First-principles data

Calculations on monoclinic Ca2SrWO6 (C2/m) with HSE yield a theoretical energy gap of 4.40 eV. Calculations on monoclinic GdLaON (P2/m) with r²SCAN yield a total magnetic moment per atom of 1.74 μB per atom. Calculations on rhombohedral Pb3Zn2SeTe4 (R3m) with GGA-PBEsol yield a reciprocal of the direction-averaged inverse hole effective mass of 0.378 m₀. With HSE12s, we obtain for hexagonal InFeO3 (P63/mmc) (at 12 GPa) (remark: not the ground state; without LO-TO splitting) a highest-frequency Γ mode without LO–TO splitting of 749 cm⁻¹. With GGA-PBEsol, we obtain for tetragonal ScPd2Si2 (I4/mmm) a density of states N(E) averaged over approximately EF ± 0.2 eV of 0.562 states/eV per atom, a VRH shear modulus G of 44.48 GPa, a Young's modulus E in the Hill approximation of 121.4 GPa, an elastic stiffness coefficient c11 of 185.8 GPa, an elastic stiffness coefficient c12 of 105.5 GPa and an elastic stiffness coefficient c13 of 139.6 GPa. With r²SCAN, we obtain for rhombohedral Zr4Pt3NiGe4 (R3m) a frequency of the lowest Γ-point optical mode (negative values denote imaginary frequencies) of 56.17 cm⁻¹, a Tr(κL)/3 at 300 K of 9.131 W m-1 K-1, a lattice thermal conductivity perpendicular to the c axis at 300 K of 10.37 W m-1 K-1 and a κl,avg (300 K, no isotope scattering) of 9.365 W m-1 K-1. Calculations on CsRbSn2O3 (C2) with MACE-MPA-0 (machine-learned potential) yield a bulk elastic modulus of 16 GPa. With r²SCAN, we obtain for orthorhombic GaAl2PAs2 (Imm2) a V/N of 22.0 Å3/atom. With r²SCAN, we obtain for monoclinic Ti4NbWAl6 (C2/m) (remark: without LO-TO splitting) a highest-frequency Γ mode without LO–TO splitting of 343 cm⁻¹. Calculations on SrMg2N2 (P-3m1) with PET-OMAD-S (machine-learned potential) (remark: without LO-TO splitting) yield a highest-frequency Γ mode without LO–TO splitting of 494 cm⁻¹. With HISS, we obtain for rhombohedral Mg2Pb3 (R-3m) a V/N of 27.3 Å3/atom. With HSE, we obtain for monoclinic InGaY4P6 (Cm) an average electron effective mass of 0.35 m₀. With optB88-vdW, we obtain for cubic NbIrSi (F-43m) an enthalpy of formation of -0.66 eV per atom. With PET-OMat-S (machine-learned potential), we obtain for tetragonal ZnGa2Se4 (P-42m) (remark: without LO-TO splitting) a highest-frequency Γ mode without LO–TO splitting of 257 cm⁻¹. When ZnGa2Se4 (alloy, I-42m) is measured, the highest zone-centre phonon is 260.4 cm⁻¹ (room-temperature Raman). With SCAN, we obtain for tetragonal Ba2RuN2 (I4/mmm) a V/N of 22.6 Å3/atom. With r²SCAN, we obtain for rhombohedral In3Ga5P2As6 (R3m) (at 3 GPa) (remark: without LO-TO splitting) a highest-frequency Γ mode without LO–TO splitting of 377 cm⁻¹. With r²SCAN+D3(BJ), we obtain for tetragonal Mg2CdZn2O5 (I-4m2) an average ε∞ of 3.825 and a long-wavelength index of refraction (isotropic average) of 1.956. With r²SCAN, we obtain for CdZn5S4Se2 (P3m1) a V/N of 21.5 Å3/atom. Calculations on hexagonal LaZnAl (P-6m2) with WC yield a density of states N(E) averaged over approximately EF ± 0.2 eV of 0.957 states/eV per atom and a ⟨vF⟩ of 3.132 10⁵ m/s. Calculations on RhPb2 (Fm-3m) with WC yield a density of states N(E) averaged over approximately EF ± 0.2 eV of 0.506 states/eV per atom and a ⟨vF⟩ of 7.368 10⁵ m/s. Calculations on GdScO2 (R-3m) (at 12 GPa) with HISS yield a total magnetic moment per atom of 1.75 μB per atom. With GGA-PBEsol, we obtain for tetragonal AgGaSe2 (P4_2/m) (remark: without LO-TO splitting) a highest-frequency Γ mode without LO–TO splitting of 279 cm⁻¹. As measured, AgGaSe2 (I-42d) has a highest zone-centre phonon of 252.1 cm⁻¹ (polarised infrared spectroscopy). Calculations on tetragonal MgHgS2 (P-4m2) (-2% strain applied along the [100] axis) with HSE yield a theoretical energy gap of 1.93 eV. With RS-DDH, we obtain for tetragonal BaMgSnSe4 (P4/nbm) a theoretical smallest direct gap of 3.116 eV. Calculations on CaLaPd (I4mm) with GGA-PBEsol yield a direction-averaged ρλ of 15.22 10⁻¹⁶ Ω m², a basal-plane ρλ of 14.42 10⁻¹⁶ Ω m², a ρ0 × λ (∥ c) of 17.12 10⁻¹⁶ Ω m², a Poisson's ratio (Voigt–Reuss–Hill average) of 0.299, a longitudinal wave velocity of the polycrystalline aggregate of 3.173 km s⁻¹ and a S-wave velocity of the polycrystalline material of 1.698 km s⁻¹. With r²SCAN, we obtain for orthorhombic Ca2PdO4 (Cmmm) an enthalpy of formation of -2.14 eV per atom. Calculations on monoclinic Li2CdGeSe2Te2 (C2) with r²SCAN yield a frequency of the lowest Γ-point optical mode (negative values denote imaginary frequencies) of 48.68 cm⁻¹, an average ε∞ of 6.518 and a long-wavelength index of refraction (isotropic average) of 2.553. With LDA, we obtain for trigonal Zr2Pt2Se7Te (P3m1) (+1.5% [1-100] uniaxial strain, lateral dimensions fixed) a density of states N(E) averaged over approximately EF ± 0.4 eV of 0.278 states/eV per atom. Calculations on trigonal Cd3Hg3Se5Te (P3m1) with r²SCAN yield a V/N of 30.2 Å3/atom. With rev-vdW-DF2, we obtain for Pb5Se4Te (C2/m) a theoretical smallest direct gap of 0.450 eV. Calculations on cubic HgRhNiIn (F-43m) with WC yield a V/N of 15.9 Å3/atom. Calculations on trigonal Hf3ZrGa2C2 (P3m1) with GGA-PBEsol yield an elastic stiffness coefficient c33 of 255.5 GPa, an elastic stiffness coefficient c44 of 99.89 GPa, a Poisson's ratio (Voigt–Reuss–Hill average) of 0.211, a longitudinal wave velocity of the polycrystalline aggregate of 5.292 km s⁻¹, a S-wave velocity of the polycrystalline material of 3.203 km s⁻¹ and a Debye temperature from elastic constants of 417.5 K.